{"compound": "IrMo₂Si₃", "space_group": "#123", "method": "LAK", "remark": "doubtful: it includes the strain energy of another functional's geometry", "heat of formation [eV atom⁻¹]": -0.1}
{"compound": "Mn₃HfP₂", "space_group": "#107", "method": "DFT-HSE06", "average DOS within approximately ±0.2 eV of the Fermi level [states/eV per atom]": 0.289, "spin polarisation of the electronic states near the Fermi level [%]": -27.27, "highest spin magnetic moment among all atomic sites [Bohr magnetons]": 4.131}
{"compound": "epsilon-tantalum(III) nitride", "space_group": "#189", "system": "8 GPa", "measured": "TaN (P-62m) at ambient pressure: volume = 11.34 Å³/atom (diffraction)", "method": "DFT-PBEsol", "volume [Å3/atom]": 11}
{"compound": "PtK₂Se₂", "space_group": "#71", "system": "using the K₂PtS₂ cell parameters", "method": "CAM-B3LYP", "computed band-gap energy [eV]": 5.1}
{"compound": "K₂H₂Te", "space_group": "#15", "method": "DFT (LDA)", "volume [Å3/atom]": 25}
{"compound": "La3Pt6CuAu2", "space_group": "C2/m", "method": "DFT-HSE06", "computed band-gap energy [eV]": 0.0}
{"compound": "TaMoGe2Si2", "space_group": "C2/m", "method": "r2SCAN+SOC", "heat of formation [eV atom⁻¹]": -0.2}
{"compound": "CuAlF6", "space_group": "R-3", "method": "SOGGA11", "heat of formation [eV atom⁻¹]": -2.1}
{"compound": "ZnRuNb", "space_group": "#194", "method": "DFT-PBEsol", "volume [Å3/atom]": 15}
{"compound": "LaAuInGe2", "space_group": "I-4m2", "system": "on the lattice of LaAuAgGe2", "method": "r2SCAN+D3(BJ)-ATM", "average DOS within approximately ±0.2 eV of the Fermi level [states/eV per atom]": 0.434}
{"compound": "Cu₂MgTe₂", "space_group": "#166", "method": "PET-OMAD-S (machine-learned potential)", "heat of formation [eV atom⁻¹]": -0.3}
{"compound": "Ge₂TiCl₈", "space_group": "#12", "method": "DFT (LDA)", "direction-averaged hole mass mh (harmonic mean) [m_0]": 0.479}
{"compound": "InFeB2O6", "space_group": "R-3", "system": "-1% uniaxial strain along [11-20]", "method": "DFT-HSE06", "remark": "not the ground state", "highest spin magnetic moment among all atomic sites [Bohr magnetons]": 4.241, "strain-induced change in total energy [meV/atom]": 0.850, "stress along the uniaxial loading direction (positive for tension) [GPa]": -2.796}
{"compound": "RhIr₃Cr₄", "space_group": "#139", "method": "MS-PBEl", "volume [Å3/atom]": 13}
{"compound": "Al₂SrS₂Se₂", "space_group": "#66", "method": "DFT-PBEsol", "direction-averaged hole mass mh (harmonic mean) [m_0]": 0.744, "Voigt–Reuss–Hill shear modulus [GPa]": 22.76, "Young's modulus (Voigt–Reuss–Hill average) [GPa]": 56.74, "highest Γ-point phonon frequency of the simulation cell [cm-1]": 473.6, "ν (Hill average)": 0.246, "isotropic aggregate VP [km/s]": 4.380}
{"compound": "AuRb₂Br", "space_group": "#63", "method": "DFT-PBEsol", "heat of formation [eV atom⁻¹]": -1.0}
{"compound": "TiSe₂Br₂", "space_group": "#12", "system": "using the ZrSe₂Br₂ cell parameters", "method": "HSE06+D3", "wavenumber of the lowest-lying optical phonon at the Brillouin zone centre (negative if imaginary) [cm-1]": 48.93}
{"compound": "caesium hexachloroniobate(V)", "space_group": "#148", "system": "4 GPa", "method": "DFT-r2SCAN", "volume [Å3/atom]": 25}
{"compound": "diamond (carbon)", "system": "under biaxial strain of +3% in the (110) plane", "measured": "unstrained C (Fd-3m): volume = 5.67 Å³/atom (283 K, diffraction)", "method": "DFT-PBEsol", "volume [Å3/atom]": 6}
{"compound": "Sr2AuP", "space_group": "Fm-3m", "method": "BLYP", "heat of formation [eV atom⁻¹]": -1.1}
{"compound": "CuGa3As2Te2", "space_group": "P-4m2", "method": "DFT-HSE06", "heat of formation [eV atom⁻¹]": -0.4}
{"compound": "RuNbN₂", "space_group": "#26", "method": "DFT (LDA)", "average DOS within approximately ±0.2 eV of the Fermi level [states/eV per atom]": 0.485}
{"compound": "NiTaGe", "space_group": "#187", "method": "OFR2", "computed band-gap energy [eV]": 0.0}
{"compound": "FeBa₂SbO₆", "space_group": "#225", "measured": "a = 8.09 Å (3C ordered perovskite, high-pressure phase made at 65 kbar and 1000 C)", "method": "DFT-r2SCAN", "remark": "not the ground state", "ρ_calc [g cm⁻³]": 6.825, "mean nearest-neighbour distance [Å]": 2.181, "lattice parameter a [Å]": 8.111, "average Fe-site bond length (6 nearest neighbors) [Å]": 2.052}
{"compound": "Au3SF2", "space_group": "Immm", "system": "+2.4% uniaxial strain along [100], other dimensions held", "method": "r2SCAN+D3(BJ)", "average DOS within approximately ±0.2 eV of the Fermi level [states/eV per atom]": 0.222, "strain-induced change in total energy [meV/atom]": 3.440, "stress along the uniaxial loading direction (positive for tension) [GPa]": 2.767}
{"compound": "FeNi3Al4", "space_group": "P4/mmm", "method": "SCAN", "average DOS within approximately ±0.2 eV of the Fermi level [states/eV per atom]": 0.548}
{"compound": "CdZnLi₂Rb₂Se₄", "space_group": "#21", "system": "using the Rb₂Li₂MgZnSe₄ cell parameters", "method": "DFT-HSE06", "computed band-gap energy [eV]": 2.8}
{"compound": "BaGeAs₂O₈", "space_group": "#12", "system": "under biaxial strain of -1% in the (001) plane", "method": "DFT-HSE06", "wavenumber of the lowest-lying optical phonon at the Brillouin zone centre (negative if imaginary) [cm-1]": 58.87}
{"compound": "SrBiBS4", "space_group": "C2/m", "method": "DFT-PBEsol", "direction-averaged hole mass mh (harmonic mean) [m_0]": 0.579}
{"compound": "Cd₂Hg₂Se₃Te", "space_group": "#6", "system": "under biaxial strain of +1.5% in the (100) plane", "method": "Stillinger-Weber (force field)", "strain-induced change in total energy [meV/atom]": 3.698, "⟨σ∥⟩ (tension positive) [GPa]": 1.328}
{"compound": "ordered Nb₂Te₀.₅Se₀.₅", "space_group": "#74", "method": "HSE06+D3(BJ)", "heat of formation [eV atom⁻¹]": -0.5}
{"compound": "AuRb₂As", "space_group": "#63", "system": "using the Cs₂AuAs cell parameters", "method": "DFT-r2SCAN", "remark": "without LO-TO splitting", "maximum zone-center phonon frequency (no LO-TO splitting) [cm-1]": 193}